## Ti3C2Si (P63/mmc, #194)
SevenNet-l3i5 (machine-learned potential) results
heat of formation: -0.90 eV per atom

## BAlAs2 (P3m1)
DFT (PBE) results
Debye temperature ΘD from the average sound velocity: 462.3 K

## MgMnS2 (P-4m2)
DFT (PBE) results
magnetic moment per atom: 0.00 μB/atom

## Mn3Co6Al2Sb (P-3m1, #164)
DFT (PBE) results
volumetric mass density: 7.852 g/cm³
average distance from each atom to its closest neighbor: 2.460 Å
cell length a: 4.100 Å
lattice parameter c: 10.09 Å
mean Al-site bond distance (CN = 8): 2.498 Å

## ordered Sn1.5Ge0.5SiN4 (Pm, #6), +1% (100) biaxial strain
DFT (PBE) results
volume per atom: 14.0 Å^3/atom

## ordered In0.5Al0.5N (C2/m, #12)
r2SCAN meta-GGA results
theoretical Eg (direct): 2.220 eV
experimental value: In0.5Al0.5N (alloy, wurtzite, P63mc): optical gap 2.56 eV (film, sputtered on sapphire, degenerate n-type 10^20-10^21 cm-3, Burstein-Moss shifted)

## V4CN3 (Pm-3m, #221), -1.2% axial strain in the [001] direction
r2SCAN meta-GGA results
remark: doubtful
energy relative to the unstrained structure: 2.834 meV/atom

## PtTe (R-3m), -1% biaxial strain in the (0001) plane
PBE+D3(BJ) results
electronic density of states near the Fermi level (within about 0.2 eV): 0.483 states/eV per atom
mean Fermi speed: 8.077 10⁵ m/s
energy relative to the unstrained structure: 2.100 meV/atom
⟨σ∥⟩ (tension positive): -1.505 GPa

## zinc-blende cadmium telluride (F-43m, #216), -2.4% (001) biaxial strain
DFT (PBE) results
volume per atom: 35.6 Å^3/atom
experimental value: unstrained CdTe (F-43m): volume 34.01 Å³/atom (diffraction)

## LiCr2IO6 (P-31m, #162)
PBE+U results
heat of formation: -1.64 eV per atom

## GeBiSb3Te7 (P3m1, #156)
rev-vdW-DF2 results
remark: doubtful: the gap is so narrow that the bands may be inverted
conduction-band effective mass: 0.10 mₑ

## NbSSe, ultrathin sheet, in-plane uniaxial ε = +3%, ⊥ shortest lattice translation
GFN1-xTB (tight binding) results
electronic density of states near the Fermi level (within about 0.2 eV): 1.527 states/eV per atom
energy relative to the unstrained structure: 3.297 meV/atom
2D uniaxial stress σ (positive in tension): 1.094 N/m

## Pt2AgZn (Pmmm), +1% biaxial strain in the (100) plane
DFT (PBEsol) results
first-shell Pt bond distance (max.): 3.085 Å
strain perpendicular to the (100) plane: -0.895 %

## indium monotelluride (P63/mmc, #194)
PET-MAD-S 1.6+D3(BJ) (machine-learned potential) results
frequency of the lowest Γ-point optical mode (negative values denote imaginary frequencies): 16.26 cm-1

## chalcopyrite AgInS2 (I-42d)
DFT (PBE) results
orientationally averaged effective hole mass (harmonic average): 0.193 mₑ

## WNb2VO8 (Pm), -3% uniaxial strain along [100]
DFT (PBEsol) results
first-shell O bond distance (max.): 2.066 Å
average transverse strain: 1.158 %

## ordered ZnS0.8Se0.2 (R3m, #160)
MACE-MPA-0 (machine-learned potential) results
bulk modulus B: 67 GPa

## Ba2LaNbS6 (C2/m, #12)
DFT (PBE) results
volume per atom: 27.5 Å^3/atom

## ScSn2TaO6 (Pmm2, #25)
DFT (PBEsol) results
heat of formation: -2.40 eV per atom

## rhodium metal (Fm-3m, #225)
WC results
electronic density of states near the Fermi level (within about 0.2 eV): 1.313 states/eV per atom
mean Fermi speed: 6.103 10⁵ m/s
isotropic shear modulus μ (Hill approximation): 171.7 GPa
VRH-averaged elastic modulus E: 430.4 GPa
C11: 458.9 GPa
C12: 207.1 GPa
experimental value: shear modulus 150 GPa (fcc, 293 K), Young's modulus 378 GPa (fcc, 293 K, dynamic), C11 413 GPa (single crystal), C12 194 GPa (fcc, 300 K)

## CrGaS2Cl2, ultrathin sheet
HSE06 hybrid DFT results
maximum local spin moment: 2.978 Bohr magnetons

## ordered Ba0.5Ca0.5ZrO3 (Pm, #6)
DFT-LDA results
heat of formation: -3.63 eV per atom

## Ga5SbSe2Te7 (P3m1, #156)
r2SCAN+D3(BJ) results
heat of formation: -0.24 eV per atom

## ordered Ge0.5Si2.5N4 (Pm, #6)
DFT (PBEsol) results
volume per atom: 10.9 Å^3/atom

## alpha-lithium nitride, +2% (0001) biaxial strain
DFT (PBEsol) results
remark: doubtful
static dielectric constant κ: 11.8
experimental value: unstrained Li3N (P6/mmm): static permittivity 6 (along c, infrared reflectivity)

## ordered AlIn0.5Ga0.5O3 (P-3m1, #164)
DFT (PBE) results
volume per atom: 10.5 Å^3/atom

## NaSnP (P63mc, #186)
DFT (PBE) results
remark: doubtful: it includes the strain energy of another functional's geometry
heat of formation: -0.31 eV per atom

## MoReSe4 (P-6m2, #187), external pressure of 3 GPa
r2SCAN+D3(BJ) results
relative volume change: -5.925 %

## HfZrSe4 (P-3m1), +1.2% shear strain between [1-100] and [11-20]
PET-OMAD-S+D3(BJ) (machine-learned potential) results
frequency of the lowest Γ-point optical mode (negative values denote imaginary frequencies): 35.14 cm-1

## Sn2TiNbO6 (P4/mmm)
DFT (PBE) results
electronic density of states near the Fermi level (within about 0.2 eV): 0.281 states/eV per atom
spin polarisation near the Fermi level: 4.14 %
maximum local spin moment: 0.093 Bohr magnetons

## InGa3Al2N6 (Cm, #8)
PET-OMat-S (machine-learned potential) results
Debye temperature ΘD from the average sound velocity: 622.3 K

## ordered Sc0.6Al0.4N (R-3m, #166), -1.5% (0001) biaxial strain
PET-OMat-S (machine-learned potential) results
energy relative to the unstrained structure: 7.803 meV/atom
⟨σ∥⟩ (tension positive): -8.310 GPa